We ran PBEsol on a neutral lithium antisite on the silver site (Li_Ag) (next to 1 Bi, 3 In and 10 Li) in Li₄Ag₂InBi [R3m] (32-atom supercell) and found that its mean outward shift of the defect site's first shell of neighbours is 0.022 Å and its largest shift of a host atom is 0.060 Å.
When a two-dimensional (2D) nanosheet of AlInGa₁₀Te₁₀Se₂ is calculated with PBEsol+D3 (remark: doubtful), the ionization energy is 5.04 eV.
We ran PBEsol on a cadmium dopant on a gallium site (Cd_Ga) (next to 1 As and 3 Sb) in InGa₂SbAs₂ [P3m1] (with 12.5% cadmium) and found that its density of states within about 0.4 eV of the Fermi level is 0.121 states/eV per atom.
When Na3LiS6 [Cm] is calculated with PBEsol, the density is 2.222 g/cm³, the mean distance to the nearest neighbour is 2.380 Å, the lattice constant a is 8.435 Å, the lattice constant b is 6.789 Å, the lattice constant c is 7.011 Å and the β of the conventional cell is 92.86 °.
We ran PET-OMAD-S (machine-learned potential) on YAl₃N₄ [Cm] and found that its volume is 12.2 Å³/atom.
When a (0 0 1)-oriented orthorhombic Ta₃N₅ surface (10.2-Å-thick slab) is calculated with PBEsol, the mean distance to the nearest neighbour is 1.949 Å, the distance between the film's outermost nuclei is 9.016 Å and the shortest distance between two atoms is 1.841 Å.
When a neutral sodium antisite on the niobium site (Na_Nb) in Na₂TaNbO₆ [R3̄] (40-atom supercell) is calculated with PBEsol, the net spin moment of the cell is 4 μB and the largest spin moment on one atom is 0.370 μB.
When a neutral arsenic-site vacancy (V_As) (site 2 of 2) in Ga₃PAs₂ [P3m1] (+0.5% biaxial strain in the (0001) plane (cubic {111}), 24-atom supercell) is calculated with r2SCAN (remark: doubtful), the net spin moment of the cell is 0.333 μB and the largest spin moment on one atom is 0.046 μB.
When a neutral N vacancy (next to 6 Ti) in HfTi2N3 [P-3m1] (24-atom cell) is calculated with PBE, the density of states within about 0.4 eV of the Fermi level is 0.405 states/eV per atom.
When a sheet of 3R-WS2 [R3m] (2 layers) is calculated with PBEsol (remark: doubtful), the ionization energy is 5.09 eV. Experimentally, WS2 (R3m) has an ionisation energy of 5.74 eV (film, 1 layer).
When HfSiC₂ [R3m] is calculated with HSE06@PBE, the computed smallest direct gap is 2.101 eV.
We ran PBE on a neutral molybdenum antisite on the platinum site (Mo_Pt) (site 2 of 4) in TaMoPt₄Si₆ [Pm] (24-atom supercell) and found that its mean outward shift of the defect site's first shell of neighbours is -0.003 Å and its largest shift of a host atom is 0.116 Å.
We ran SCAN on a tin dopant on a germanium site (Sn_Ge) (site 1 of 2) in PtPd₃Ge₂Si₂ [Pm] (with 25% tin) and found that its density of states within about 0.4 eV of the Fermi level is 0.261 states/eV per atom.
We ran PBEsol on Zr3Si3N8 [R3] and found that its elastic Debye temperature is 570.3 K.
We ran PBE+D3(BJ) on a two-dimensional (2D) nanosheet of 1T-SnSe₂ (1-layer-thick film) and found that its computed smallest direct gap is 1.112 eV. Experiment gives bulk SnSe2 (CdI2 type, P-3m1) a smallest direct gap of 1.97 eV (single crystal, 77 K, allowed direct transitions, optical absorption edge).
We ran HSE06@PBE on a (0001)-oriented beta-Ge₃N₄ surface (7.7-Å-thick slab) and found that its computed band gap is 2.06 eV.
When Ni is calculated with PBE, the net magnetic moment is 0.62 μB/atom. In experiments on it, the saturation moment per atom is 0.606 μB (at absolute zero).
We ran PBE on Nb substituting for Zr in ZrO2 [P42/nmc] (1 in 8) and found that its lattice constant a is 3.619 Å, its lattice constant c is 5.252 Å, its mean distance from the doped site to its 4 nearest neighbours is 2.008 Å and its change in volume per atom is -0.763 %.
We ran PBE on a neutral aluminum-site vacancy (V_Al) (site 1 of 4) in ordered AlP₀.₇₅As₀.₂₅ [R3m] (32-atom supercell) (remark: doubtful: the moment doesn't fit the electron count, so bands are partly filled on this k-mesh) and found that its net spin moment of the cell is 1.222 μB and its largest spin moment on one atom is 0.114 μB.
When PbMg₂S₃O₁₂ [P6₃/m] is calculated with PW91, the computed widest gap near the Fermi level is 4.149 eV and the computed gap between filled and empty levels is 4.149 eV.
When the (11-20) surface of GaAlSb2 [R3m] (6.6 Å film) is calculated with PBE, the surface energy is 0.52 J/m2.
When a (1 1 0)-oriented ordered Sn₀.₇₅Si₀.₂₅ surface [I4̄2d] (11.2-Å-thick slab) is calculated with LDA, the density of states within about 0.2 eV of the Fermi level is 0.374 states/eV per atom.
We ran PBE on CrFeS₂ [P3̄m1] and found that its volume is 14.8 Å³/atom.
When a (112̄0)-oriented ordered Ba₀.₅Sr₀.₅F₂ surface [R3̄m] (4.3-Å-thick slab) is calculated with PBE, the electron affinity is 1.15 eV.
We ran PBEsol on MnNiAs₂O₆ [R3m] (remark: doubtful) and found that its hole mass (harmonic mean over directions) is 0.609 m_e.
We ran MACE-MPA-0 (machine-learned potential) on CaYAgGe [C2/m] and found that its shear modulus (Hill average) is 23.50 GPa and its Young's modulus (Hill average) is 61.32 GPa.
We ran r2SCAN on Cu₃TaSe₃S [R3m] and found that its hole mass (harmonic mean over directions) is 0.653 m_e and its energy of mixing from Cu3TaS4 and Cu3TaSe4 in the P-43m structure is -2.164 meV/atom.
We ran PBE on NiAl₂ [Immm] and found that its lattice constant a is 3.108 Å, its lattice constant b is 3.263 Å, its lattice constant c is 7.995 Å, its density is 4.614 g/cm³, its mean distance to the nearest neighbour is 2.551 Å and its shortest distance between two atoms is 2.534 Å.
When the (110) surface of MoSi2-type Hf2Cu [I4/mmm] (11.0 Å film) is calculated with revPBE (remark: doubtful: it includes the strain energy of another functional's geometry), the surface energy is 1.80 J/m2.
When a (112̄0)-oriented WSiC₂ surface [R3m] (4.7-Å-thick slab) is calculated with PBEsol (remark: doubtful: it includes the strain energy of another functional's geometry), the surface energy is 2.16 J/m2.
When the (1 1 0) surface of tetrataenite (NiFe) (3.5-Å-thick slab) is calculated with LDA (remark: doubtful: it includes the strain energy of another functional's geometry), the surface energy is 2.97 J/m2.
When the (100) surface of In2GaNSb2 [I-4m2] (8.2 Å film) is calculated with PBEsol, the mean distance to the nearest neighbour is 2.391 Å, the distance between the film's outermost nuclei is 6.900 Å and the shortest distance between two atoms is 2.110 Å.